Simulation summary

CdZn4Te5 (I-4m2, No. 119) by DFT (LDA) => density ρ 5.954 g/cm³, mean nearest-neighbor separation 2.622 angstrom, cell length a 4.299 angstrom, c-axis lattice parameter 30.54 angstrom, average nearest-neighbor distance at the 4-coordinate Te site 2.638 angstrom
cubic BiAlO3, at 4 GPa by PBEsol+D3(BJ) => volume per atom 10 Å³/atom
Fe2Ru3Ni3 (Pmmm) by DFT-PBE => net spin moment 0.8 Bohr magnetons per atom
VSn2S5Se (P3m1, No. 156), -2.4% uniaxial strain along [1-100], other dimensions held by DFT (LDA) => calculated E_g 0.0 eV
SrAl2ZrO6 (P4/mmm, No. 123) by MACE-MPA-0 (machine-learned potential) => volume per atom 10 Å³/atom
In2NAs (P3m1, No. 156) by DFT-PBEsol => N(E) within ~0.2 eV of E_F 0.194 states/eV per atom
Mg3ZnS2Se2 (I4/mmm), +0.75% uniaxial strain along [100] by DFT-PBE (remark: doubtful: the gap is so narrow that the bands may be inverted) => CBM effective mass 0.25 m_e
InGaS2 (R3m, No. 160) by PBE+D3(BJ) => volume per atom 24 Å³/atom
CuZr (Cm, No. 8) by DFT-PBE => N(E) within ~0.2 eV of E_F 1.056 states/eV per atom
K2TaSbO6 (P4/mmm) by SCAN (remark: doubtful: it includes the strain energy of another functional's geometry) => E_f -2.4 eV per atom
C15 ZrZn2 (Fd-3m) by DFT-PBE => cell length a 7.399 angstrom, density ρ 7.279 g/cm³, mean nearest-neighbor separation 2.767 angstrom [measured: a = 7.397 Å (diffraction), density = 7.16 g/cm³ (cubic)]
TiTaSiGe (Pmmm, No. 47), +2% uniaxial strain along [100], other dimensions held by AM05 => N(E) within ~0.2 eV of E_F 0.509 states/eV per atom